Ag₄NaI₅ (space group C2/m) | PET-MAD-S 1.6 (machine-learned potential) | volume per atom 29.8 Å3/atom
zinc-blende CdSe, -1.5% biaxial strain in the (111) plane | PBE+D3(BJ) | strain energy 3.277 meV/atom | half-trace of the in-plane stress tensor (compression negative) -1.204 GPa
ordered InP₀.₂As₀.₈ (space group Cm) | PBEsol | volume per atom 27.6 Å3/atom
anatase-type ZrO₂ | RPBE | volume per atom 14.8 Å3/atom; vs expt.: ZrO2 (P21/c): volume 11.88 Å³/atom (diffraction)
TiSiO₄ (space group Cmmm), -1% biaxial strain in the (001) plane | r2SCAN | CBM effective mass 0.93 m_0
NiCoSi₄ (space group R3̄m), -0.5% biaxial strain in the (10-10) plane | PBEsol | volume per atom 12.6 Å3/atom
PbAu₂PSb (space group Amm2) | PBE | average DOS within approximately ±0.2 eV of the Fermi level 0.347 states/eV per atom
AgHF₂ (space group R3̄m), at 4 GPa | GW (G0W0 from PBE) | calculated E_gap 3.56 eV
Al₄YN₅ (space group R3̄m), +2% biaxial strain in the (10-10) plane, other dimensions held | rev-vdW-DF2 | calculated minimum direct energy gap 1.266 eV
IrRu₂NbO₈ (space group Cmm2), +2% uniaxial strain along [001], other dimensions held | SevenNet-l3i5 (machine-learned potential) | strain energy 5.358 meV/atom | uniaxial stress (+ tensile, − compressive) 7.652 GPa
In4P2AsSb (space group P-4m2) | MACE-MPA-0 (machine-learned potential) | lowest optical-branch frequency at the BZ center (negative for an imaginary mode) 46.21 cm^-1
IrCoGeSi (space group Pmn2₁) | LDA | volume per atom 13.3 Å3/atom
Pd₈PI (space group P4̄) | r2SCAN (remark: doubtful: it includes the strain energy of another functional's geometry) | formation energy from the elements -0.19 eV atom⁻¹
PdCo3 (space group Cmmm) | PBEsol (remark: without LO-TO splitting) | highest Γ-point phonon frequency 289 cm^-1
HfSe2, sheet, +4% biaxial strain in its plane | HSE06 | calculated minimum direct energy gap 2.383 eV
Hg₂Sb₂Te₅ (space group P3̄m1), +2% biaxial strain in the (0001) plane | r2SCAN+rVV10 (remark: doubtful) | average DOS within approximately ±0.2 eV of the Fermi level 0.188 states/eV per atom